rhombohedral RuCoNi2 in R-3m, (10-10)-oriented surface, 4.4 Å slab / DFT (r2SCAN) (remark: doubtful) / work function 4.61 eV
ZrTaC2, (010) thin film, ≈9 Å thick, Ta → W substitution at the outermost Ta sites / DFT (r2SCAN) / work function 3.41 eV
tetragonal ScAgSe2 in P-421m / DFT (r2SCAN) / lattice constant a 6.585 Å / lattice constant c 4.045 Å
monoclinic Sr2ZnPBi in P21/m, (010)-oriented surface, 4.5 Å slab / DFT (r2SCAN) / ionization potential 4.07 eV
tetragonal TiAg2Al9 in P4/mmm, gold dopant on a silver site, substitution level 1/8 / DFT (LDA) (remark: doubtful: it includes the strain energy of another functional's geometry) / substitution energy -0.67 eV
Pt7Ag6 in R-3m, neutral Ag vacancy (16-fold site), 52-atom cell, Ag-rich / vdW-DF-cx (remark: doubtful: it includes the strain energy of another functional's geometry) / defect formation energy 1.58 eV
body-centered cubic silver / PET-OMAD-S (machine-learned potential) / volume 16.7 Å³ per atom [measured: Ag (Fm-3m): volume 17.05 Å³/atom (293 K, diffraction)]
monoclinic ordered Sc2Sn0.5Ge0.5Se in P2/m / r2SCAN-L (remark: doubtful: it includes the strain energy of another functional's geometry) / energy of mixing from Sc2GeSe and Sc2SnSe in the R-3m structure 0.250 meV/atom
tetragonal ordered Zr0.25Ti0.75Fe in P4/mmm, neutral zirconium antisite on the iron site, 32-atom simulation cell, with respect to the elemental phases / hybrid DFT (HSE06) (remark: doubtful: it includes the strain energy of another functional's geometry) / defect formation energy 3.40 eV
tetragonal Cd2OTe in I-42d, (110)-oriented surface, 4.1 Å slab / r2SCAN+rVV10 / ionization potential 5.92 eV
trigonal CoNi6Ge4 in P3m1, neutral germanium self-interstitial, periodic cell with 33 atoms / r2SCAN+rVV10 (remark: doubtful: the average over energy may be far from the value at the Fermi level itself, and can even change the other way) / density of states within about 0.4 eV of the Fermi level 0.519 states/eV per atom
monoclinic Fr5RbH2Cl4 in Cm, intermediate pair configuration / MS0 (remark: doubtful: it includes the strain energy of another functional's geometry) / interaction energy of the pair (negative for attraction) -0.065 eV
tetragonal CaYPd6 in P4/mmm, neutral palladium-site vacancy (next to 2 Ca, 8 Pd and 2 Y), 32-atom simulation cell, with respect to the elemental phases / DFT (r2SCAN) / defect formation energy 1.25 eV
rhombohedral Sc8As3Te3Se in R-3m, neutral selenium antisite on the arsenic site, periodic cell with 30 atoms / DFT (r2SCAN) / density of states within about 0.4 eV of the Fermi level 0.542 states/eV per atom
hexagonal HfCu2 in P6/mmm, (11-20)-oriented surface, 8.4 Å slab / PET-OMat-S (machine-learned potential) / surface energy 1.75 J/m²
tetragonal V4AgTe8 in I-4m2, neutral silver antisite on the tellurium site (4-fold site), 26-atom simulation cell, with respect to the elemental phases / SevenNet-l3i5 (machine-learned potential) / defect formation energy 1.46 eV